Benchmark for CeCuGe (P63/mmc)

Net moment: calculated: GGA-PBEsol 0.311 μB/atom; r²SCAN 0.343 μB/atom; HSE 0.341 μB/atom; AM05+SOC 0.282 μB/atom; PBEsol+SOC 0.294 μB/atom; AM05 0.301 μB/atom; GGA-PBE 0.323 μB/atom | expt.: 0.4 μB (saturation moment per atom, powder, 4.2 K, magnetization to 35 T extrapolated to zero field)
Volume: calculated: GGA-PBE 20.71 Å³/atom; AM05 19.56 Å³/atom; HSE 21.53 Å³/atom; PET-OMat-S (machine-learned potential) 20.59 Å³/atom; GGA-PBEsol 19.64 Å³/atom; r²SCAN 21.17 Å³/atom | expt.: 20.97 Å³/atom (diffraction)
Lattice constant a: calculated: GGA-PBEsol 4.2 Å | expt.: 4.302 Å (diffraction); 4.299 Å (polycrystal, powder X-ray diffraction)
Lattice constant c: calculated: GGA-PBEsol 7.712 Å | expt.: 7.952 Å (polycrystal, powder X-ray diffraction); 7.933 Å (polycrystal, powder X-ray diffraction); 7.928 Å (15 K, neutron powder diffraction); 7.889 Å (diffraction)